Computed values

Task: estimate the r²SCAN+U result for triclinic BiCoO(AsO4) (P-1, No. 2).
Answer: energy of formation -1.48 eV/atom

Task: estimate the r²SCAN result for the (011) surface of Au2SiO3 (P212121).
Answer: ionization energy 6.52 eV

Task: estimate the r²SCAN result for the (001) orthorhombic Pr3Cu4Sn4 surface (Immm, No. 71).
Answer: surface energy 1.20 J/m2

Task: estimate the HSE result for rhombohedral ErBiO3 (R3c, No. 161) (remark: 4f levels left out).
Answer: theoretical least direct gap 4.41 eV and theoretical band gap with spin-orbit coupling 3.78 eV

Q: What does r²SCAN give for the (0001) rhombohedral Y2Pt3Cu surface (R-3m, No. 166)?
A: The surface energy is 1.53 J/m2.

Q: What does r²SCAN give for the (101) orthorhombic KPtIn3 surface (Pnma, No. 62)?
A: The adsorption energy of H by r2SCAN is -0.29 eV.

Q: What does r²SCAN give for cubic Ca3Ni4Ga4 (I-43m, No. 217)?
A: The bulk modulus is 87 GPa.

Q: What does r²SCAN give for orthorhombic Ag3Sb (Pmmn, No. 59)?
A: The volume is 19.5 Å³/atom.
Measurements on it find a volume of 19.03 Å³/atom (diffraction).

Task: estimate the r²SCAN result for rhombohedral Zr2Ti3Os (R-3m, No. 166).
Answer: bulk modulus 142 GPa

Q: What does r²SCAN give for orthorhombic MgGaAl (Pnma, No. 62)?
A: The theoretical band gap is 0.00 eV.

Task: estimate the r²SCAN result for the (001) surface of Ba2Ti2O5 (P4/mmm).
Answer: work function 2.04 eV

Q: What does r²SCAN+rVV10 give for tetragonal Cu4CdZnSn2S8 (P-42m, No. 111)?
A: The net moment is 0.00 μB/atom.